Computed values

- BeGaB (F-43m, No. 216): r2SCAN+SOC formation energy from the elements 0.14 eV/atom
- P2SSe2 (C2/m): r2SCAN+D3(BJ) (remark: without LO-TO splitting) maximum zone-center phonon frequency (no LO-TO splitting) 475 cm^-1
- CaGa<sub>2</sub>Se<sub>4</sub> (P-42m, No. 111): evGW0@r2SCAN calculated minimum direct band gap 2.767 eV
- ZrWC (P-62m, No. 189): PET-OMat-S (machine-learned potential) (remark: without LO-TO splitting) maximum zone-center phonon frequency (no LO-TO splitting) 422 cm^-1
- BN (P-6m2, No. 187), -1.5% uniaxial strain parallel to [1-100]: rVV10 E<sub>strain</sub> 5.359 meV atom⁻¹, tension-positive uniaxial stress -12.67 GPa
- MgCdZn<sub>2</sub>Te<sub>4</sub> (Amm2, No. 38): GGA-PBEsol (remark: without LO-TO splitting) maximum zone-center phonon frequency (no LO-TO splitting) 269 cm^-1
- CuZn<sub>2</sub>GaTe<sub>4</sub> (I-42m, No. 121), +1.6% equibiaxial strain in (100): optB88-vdW calculated bandgap energy 0.35 eV
- ZrVSn (P4/nmm, No. 129): PET-MAD-S 1.6 (machine-learned potential) lowest ω<sub>opt</sub>(Γ) (< 0 if imaginary) 79.20 cm^-1
- Hg<sub>2</sub>Mg<sub>3</sub>ZnS<sub>4</sub>Se<sub>2</sub> (Pm, No. 6): GGA-PBEsol formation energy from the elements -0.86 eV/atom
- SrYIr<sub>4</sub> (F-43m, No. 216): r2SCAN+SOC volume 18.5 A^3/atom
- Ba2Zn2AsSbF2 (P4mm), -1.5% uniaxial strain along [100]: LDA volume 21.1 A^3/atom
- Ba<sub>2</sub>Sr<sub>4</sub>ZrO<sub>8</sub> (I4/mmm, No. 139): r²SCAN static ε<sub>r</sub> 20.2
- In<sub>2</sub>GaP<sub>3</sub> (P3m1, No. 156): TASK calculated bandgap energy 1.52 eV
- Li<sub>3</sub>TaO<sub>4</sub> (C2/m, No. 12): MACE-MPA-0 (machine-learned potential) volume 9.7 A^3/atom [measured: Li3TaO4 (C2/c): volume 9.43 Å³/atom (293 K, diffraction)]
- InBAl<sub>6</sub>N<sub>8</sub> (P3m1, No. 156): GGA-PBEsol volume 10.5 A^3/atom
- Hf<sub>2</sub>SiAs<sub>3</sub> (P-4m2, No. 115): HSE06 calculated bandgap energy 0.00 eV
- Be<sub>3</sub>Cd<sub>3</sub>SeTe<sub>5</sub> (P3m1, No. 156): vdW-DF2 directional harmonic mean hole mass ⟨1/m<sub>h</sub>*⟩⁻¹ 0.249 m₀
- Ga<sub>2</sub>SeS (P2/m, No. 10): HSE06 calculated minimum direct band gap 2.299 eV
- HfMo<sub>2</sub>CN<sub>2</sub> (I4mm, No. 107): HSE06 volume 10.9 A^3/atom
- GaAlIn2As4 (P2/m): GGA-PBEsol (remark: doubtful: the cell and its end members may not have kept one structure) energy relative to the composition-weighted average of GaAl<sub>3</sub>As<sub>4</sub> and GaIn<sub>3</sub>As<sub>4</sub> in their P2/m forms 27.13 meV atom⁻¹
- Fe<sub>3</sub>CoPd<sub>2</sub> (P4/mmm, No. 123): MACE-MPA-0 (machine-learned potential) bulk modulus K 164 GPa
- RuPtGaAl (F-43m, No. 216): MACE-MPA-0 (machine-learned potential) lowest ω<sub>opt</sub>(Γ) (< 0 if imaginary) 152.4 cm^-1
- CaMgIn (P4/nmm, No. 129), pressure: 3 GPa: r²SCAN lattice parameter a 4.378 Å, unit cell dimension c 8.135 Å, mass per unit volume 3.816 g/cm3, mean nearest-neighbour (NN) spacing 3.048 Å, shortest Ca–neighbor distance in the first coordination shell 3.209 Å, d<sub>max</sub> from Ca to its first coordination shell 3.944 Å
- PbHgSn<sub>2</sub>Se<sub>4</sub> (C2/m, No. 12): PET-MAD-S 1.6 (machine-learned potential) volume 27.1 A^3/atom